Calculated properties

crystal; space group; case; method; remark; result; experiment
cerium monosilicide; Pnma, orthorhombic; -; DFT (PBEsol); -; "DOS near E_F (about ±0.2 eV) 2.780 states/eV per atom; spin polarisation in the vicinity of the Fermi level 43.54 %; maximum local spin moment 0.440 Bohr magnetons"; -
TaHf₂C₃(001); I4/mmm, tetragonal; 20.6 Å film; DFT (PBEsol); doubtful: it includes the strain energy of another functional's geometry; γ_surf 1.9 J/m2; -
lithium antimonide(110); Fm3̄m, cubic; 18.5 Å film; DFT (PBE); -; γ_surf 0.5 J/m2; -
InGaAlAs3; P3m1; (11-20) surface, 10.3 Å film; revPBE; -; γ_surf 0.5 J/m2; -
Hg₃Li; P6₃/mmc, hexagonal; neutral Li vacancy defect (Vac_Li), under +1.2% of biaxial strain in the (0001) plane, 24-atom cell; r2SCAN meta-GGA; -; DOS near E_F (about ±0.4 eV) 0.300 states/eV per atom; -
NbSn2; Fddd; -; DFT-LDA; doubtful: it includes the strain energy of another functional's geometry; enthalpy of formation -0.1 eV per atom; -
low quartz (silica); -; -; DFT (PBEsol); -; cell volume per atom 13 Å^3/atom; volume = 12.58 Å³/atom (298 K, diffraction)
TaAlN₂O; Cc, monoclinic; -; HSE06 hybrid DFT; -; "calculated largest energy gap near the Fermi level 4.263 eV; calculated ε(lowest unoccupied) − ε(highest occupied) 4.263 eV"; -